Mg2AlSn (I4/mmm)
functional: r2SCAN+D3(BJ)
calculated electronic band gap: 0.00 eV

CsC2O2 (C2/m), +2.4% uniaxial strain along [010]
functional: N12-SX
calculated electronic band gap: 4.29 eV

InAlO3 (R3c)
functional: HSE06
calculated electronic band gap: 4.19 eV

MgO
functional: HSE06
calculated electronic band gap: 6.52 eV
expt.: band gap 7.8 eV

β-ThCl4
functional: PBE0+SOC
calculated electronic band gap: 6.08 eV

CdAg6Al (P-6m2)
functional: HISS
calculated electronic band gap: 0.00 eV

Zr4TiNb3Ge4 (I-42m)
functional: HSE06
calculated electronic band gap: 0.00 eV

WMoS3Se (P3m1)
functional: HSE06+D3(BJ)
calculated electronic band gap: 1.08 eV